First-principles data

PW91 gives AgAl (No. 156) a theoretical band-gap energy of 0.00 eV.

WC predicts that zinc oxide has a theoretical band-gap energy of 0.90 eV. Measurements on ZnO (P63mc) find a band gap of 3.3 eV (hexagonal).

GW (G0W0 from PBEsol) predicts that InBN2 (No. 115) (-1% (001) biaxial strain) has a theoretical band-gap energy of 1.63 eV.

GW (G0W0 from PBE) gives lithium fluoride a theoretical band-gap energy of 13.56 eV. Experiment gives it a band gap of 13.7 eV (single crystal, optical absorption).

LDA predicts that antifluorite sodium selenide (under uniaxial strain of +3% in the [001] direction, other dimensions fixed) has a theoretical band-gap energy of 1.94 eV.

HSE06@PBE predicts that wurtzite silicon carbide (-2.25% (10-10) biaxial strain, out-of-plane dimension fixed) has a theoretical band-gap energy of 3.12 eV. Experiment gives unstrained SiC (2H, P63mc) a band gap of 3.2 eV.

PW91 predicts that α-Zr (P63/mmc) (+2.4% uniaxial strain along [11-20]) has a theoretical band-gap energy of 0.00 eV. In experiments on unstrained Zr (hexagonal, P63/mmc), the band gap is 0 eV (a metal, no gap).

PBE0@PBE predicts that half-Heusler lithium zinc nitride (+1.5% (111) biaxial strain) has a theoretical band-gap energy of 2.37 eV. In the lab, unstrained LiZnN (F-43m) shows a band gap of 1.98 eV (photoacoustic spectroscopy).

HSE06@PBE predicts that La2Te2S (P-3m1) has a theoretical band-gap energy of 1.91 eV.

PBE0 gives Cu2ScGaO4 (No. 166) ((1,1) superlattice) a theoretical band-gap energy of 3.25 eV.

HSE06@PBE predicts that rock-salt calcium selenide (No. 225) has a theoretical band-gap energy of 3.07 eV. Measurements on it find a band gap of 3.85 eV (NaCl type, single crystal, 2 K, indirect, X conduction band to Gamma valence band).

r2SCAN+D3(BJ) gives rock-salt calcium telluride (at a pressure of 4 GPa) a theoretical band-gap energy of 1.65 eV. In the lab, CaTe (Fm-3m) at ambient pressure shows an optical gap of 4.1 eV.